Sn2Ag3Cu3 in Pm | DFT-PBEsol | density 9.027 g/cm3 | average nearest-neighbor distance 2.592 Å | cell parameter a 6.789 Å | b 2.996 Å | length of lattice vector c 6.802 Å | β (conventional cell) 91.65 °
AuCu2 in I4/mmm | DFT-PBEsol | enthalpy of formation -0.03 eV per atom
Cr3MoO8 in Pm | DFT-PBE | magnetic moment per atom 0.61 μB per atom
C14 Al2Hf in P6_3/mmc, +1% (0001) biaxial strain | DFT-PBEsol | mean atomic volume 17.2 A^3/atom
InS in Fm-3m | PET-MAD-S 1.6 (machine-learned potential) | enthalpy of formation -0.58 eV per atom [expt.: InS (Pnnm): formation enthalpy = -138.1 kJ/mol (298.15 K)]
ThCN in C2/m, +2% biaxial strain in the (100) plane, other dimensions held | DFT-r2SCAN | static dielectric constant 21.3
bcc iridium | DFT-r2SCAN | mean atomic volume 14.9 A^3/atom [expt.: Ir (Fm-3m): volume = 14.15 Å³/atom (diffraction)]
GaInSTe in Fmmm, pressure: 1 GPa | DFT-r2SCAN | cell parameter a 6.910 Å | b 10.88 Å | length of lattice vector c 11.42 Å | density 5.327 g/cm3 | average nearest-neighbor distance 2.776 Å | shortest bond length from Ga to its first coordination sphere 3.303 Å